Task: estimate the HSE06 result for Ta₅Mn₄Ni in P4/mmm, no. 123.
Answer: calculated bandgap 0.00 eV

Task: estimate the HSE06 result for La₃Au₃AsP₂H₃ in R3, no. 146.
Answer: calculated bandgap 0.65 eV

Q: What does HSE06 give for Zr2Te in Cmcm (-1.5% biaxial strain in the (010) plane)?
A: The calculated bandgap is 0.00 eV.

Q: What does r2SCAN0 give for SnGeS4 in P-42c (on the lattice of SnGeSe4)?
A: The calculated bandgap is 3.17 eV.

Q: What does HSE06+D3 give for β-InSe?
A: The calculated bandgap is 1.28 eV.
Experiment gives it a band gap of 1.27 eV (300 K, optical absorption).

Q: What does LDA give for ZnP2 in R3m (-1% biaxial strain in the (11-20) plane)?
A: The calculated bandgap is 0.00 eV.
As measured, unstrained ZnP2 (β, monoclinic) has a band gap of 1.6 eV (single crystal, exciton series limit, exciton absorption series).

Task: estimate the HSE06 result for CdZn₃SnO₆ in R3m, no. 160 (+2.25% shear strain between [1-100] and [0001]).
Answer: calculated bandgap 1.31 eV

Task: estimate the WC result for SrSbAsO₆ in P312, no. 149 (+4.5% shear strain between [1-100] and [0001]).
Answer: calculated bandgap 3.23 eV

Q: What does HSE06 give for RuAgF6 in P-31c (at 20 GPa)?
A: The calculated bandgap is 1.64 eV.

Task: estimate the r2SCAN+D3(BJ)-ATM result for C₁₀H₁₂Br₂CuN₄O₂ in P1̄, no. 2 (at 2 GPa).
Answer: calculated bandgap 0.90 eV

Task: estimate the r2SCAN result for CaTl2As2 in P63/mmc.
Answer: calculated bandgap 0.00 eV

Task: estimate the HSE06 result for cubic Mg₂Ge (+1% biaxial strain in the (111) plane).
Answer: calculated bandgap 0.48 eV
Measurements on unstrained Mg2Ge (Fm-3m) find a band gap of 0.54 eV (polycrystal).

Task: estimate the HSE06+D3 result for SbAlCl₆ in C2/m, no. 12 (+0.5% biaxial strain in the (010) plane).
Answer: calculated bandgap 4.56 eV

Task: estimate the revTPSS result for TaNb4Ru5 in P2/m (+2.4% uniaxial strain along [001]).
Answer: calculated bandgap 0.00 eV

Q: What does HSE06 give for Al₂SbP in I4̄2d, no. 122 (at 1 GPa)?
A: The calculated bandgap is 1.35 eV.

Q: What does PBEsol give for Ni2GeS4 in Fd-3m (+3% biaxial strain in the (001) plane)?
A: The calculated bandgap is 0.00 eV.